| Compound | Space group | System | experiment | Theory | Remark | Result |
|---|---|---|---|---|---|---|
| Li5NbO5 | C2/m | - | - | r²SCAN | - | V/N 10 Å3/atom |
| AgFe2Mo3O12 | P-1 | - | - | r2SCAN+U | - | calculated Kane parameter Ep for the transition across the lowest direct bandgap 0.00 eV; calculated energy of the absorption threshold above the fundamental gap 0.05 eV; birefringence at 589 nm 0.164; real part of the complex refractive index at 589 nm 2.43 |
| Mg3Pd4Bi | Im-3m | - | - | r2SCAN, from the optical spectrum | - | plasma frequency of the Drude term 6.03 eV |
| CdInAsS | Pmn21 | - | - | r²SCAN | - | magnetization M 0.0 μB per atom |
| Tm2O2S | P-3m1 | - | volume 15.90 Å³/atom (diffraction) | HSE | - | V/N 16 Å3/atom |
| ordered Mg0.5Zn0.5S | Pna2_1 | temperature: 300 | - | r2SCAN+rVV10 | - | r2SCAN-BTE phonon thermal conductivity at 300 K, maximised over all directions 13.69 W/m-K; mean κ_lat at 300 K with no phonon–isotope scattering (r2SCAN phonon BTE) 13.19 W/m-K; four-phonon scattering fraction for heat-carrying modes at 300 K from the Boltzmann transport equation with r2SCAN 8.6 %; phonon mean free path at which the normalized cumulative κL reaches 0.5 (BTE with r2SCAN, T = 300 K) 171.8 nm; aa component of the lattice thermal conductivity tensor at 300 K (BTE with r2SCAN force constants) 12.01 W/m-K; lattice thermal conductivity along the b axis at 300 K (BTE, r2SCAN) 12.59 W/m-K |
| V12AuGa3 | Pmmm | gap: HSE06, wavelength: 193, period: 100, width: 30, height: 150 | - | Meep, on PBEsol | - | polarization extinction ratio (PER) of the wire grid at 193 nm 17.6 dB; 193 nm transmittance as a wire-grid polarizer 31 % |
| SrNi2F6 | P-31m | - | - | r2SCAN+U | - | calculated smallest direct gap 5.24 eV |
| YPdSi | Pmmn | - | - | r²SCAN | - | ΔEf -1.1 eV per atom |
| SmI3·9H2O | Pmmn | - | volume 13.13 Å³/atom (diffraction) | HSE06+D3 | - | V/N 13 Å3/atom |
| ordered ZnSe0.5S0.5 | P-4m2 | temperature: 300 | - | GGA-PBEsol | - | κ_lat,c (300 K, BTE, PBEsol) 17.77 W/m-K |
| ErNi4As2 | P4_2/mnm | - | - | r²SCAN | - | line resistivity at 8 nm linewidth and 300 K (square cross-section, r2SCAN with any spin-orbit coupling correction) 32.8 μΩ cm; Drude momentum relaxation time of electrons at 300 K in r2SCAN, with any spin-orbit coupling correction included 15.2 fs; Ziman resistivity ρe-ph at T = 77 K (r²SCAN plus SOC correction, if any) 5.81 μΩ cm; ħω_p (r2SCAN, incl. any SOC correction) 2.90 eV; (1/ρ)(dρ/dT) of the phonon-limited resistivity at 300 K in r2SCAN with any SOC correction 0.364 % per K; resistivity anisotropy ρ_max/ρ_min 2.30 |
| Lu2TiO5 | Cmcm | (110) surface | - | r²SCAN | - | ionization energy 5.8 eV |
| ordered Ga0.2Al0.8Sb | Imm2 | temperature: 300 | - | HSE | - | lattice thermal conductivity along the most conductive direction at 300 K from the Boltzmann transport equation with HSE06 44.26 W/m-K; direction-averaged LTC in the isotopically pure limit at 300 K (phonon BTE at the HSE06 level) 39.55 W/m-K; relative contribution of four-phonon processes to the scattering of heat-carrying modes at 300 K, from the Boltzmann transport equation with HSE06 16.1 %; thermal-conductivity-weighted median phonon mean free path at 300 K from HSE06 BTE calculations 785.3 nm; κ_lat (a axis, 300 K, HSE06 BTE) 44.26 W/m-K; κph,b (300 K, HSE06 BTE) 33.51 W/m-K |
| ZnAl2O4 spinel | Fd-3m | - | - | HSE06 with spin-orbit coupling where it matters, at 300 K | - | valence-band DOS effective mass md* from HSE06 8.29 mₑ |
| ordered In0.75Ga0.25As | P-43m | - | - | Meep, on r2SCAN | - | polarization extinction ratio (PER) of the wire grid at 193 nm 16.9 dB; 193 nm transmittance as a wire-grid polarizer 35 % |
| Li2PtIn | F-43m | wavelength: 532, thickness: 10 | - | PBEsol, for the best-conducting or the mean polarisation | above a zero of ε1 at 3.93 eV that is too damped to count | lowest plasmon energy ħω_p (highest-conductivity or averaged polarization) 12.31 eV |
| Sc2Ti2N3 | C2/m | (11-3) facet | - | r²SCAN | - | vacuum work function 2.9 eV |
| Si2Te | Pmmn | - | - | vdW-DF-cx | - | magnetization M 0.0 μB per atom |
| Y2Ni3Si5 | Ibam | - | - | r²SCAN | - | lowest principal value of ρe-ph at 300 K from the r2SCAN functional 19.24 μΩ cm |
| CaNi2Al | Pmma | - | - | r2SCAN, quasi-harmonic to first order | - | mean linear thermal expansion coefficient at 300 K from r2SCAN 13.66 ppm/°C; average linear thermal expansion coefficient from 300 to 1000 K calculated with r2SCAN 14.5 ppm/°C; r2SCAN-calculated mean Grüneisen constant at 300 K 1.17; thermal pressure coefficient αK_T at 300 K calculated with r²SCAN 2.70 MPa/K |
| Al2MoO6 | P4_2/mnm | wavelength: 193, thickness: 2000, diameter: 80, bias: 5, gap: HSE06, bands: hse06 | - | HSE06, with r2SCAN's spin-orbit correction | - | calculated photodiode Eg 2.21 eV |
| Cs4V2O7 | C2/m | - | - | HSE | - | calculated energy band gap 5.2 eV |
| BaCu2SnSe4 | Ama2 | - | - | HSE | - | valence-band DOS effective mass md* from HSE06 0.98 mₑ; hole Fermi surface complexity factor (HSE06) 0.9; HSE06 hole effective mass along the lightest direction 0.71 mₑ; maximum effective mass of holes over all directions with the HSE06 hybrid functional 1.66 mₑ; minimum vertical separation between the two highest valence bands near the VBM (HSE06) 0.07 eV; assured valence-band Fermi surface complexity factor Nv*K* from HSE06 0.9 |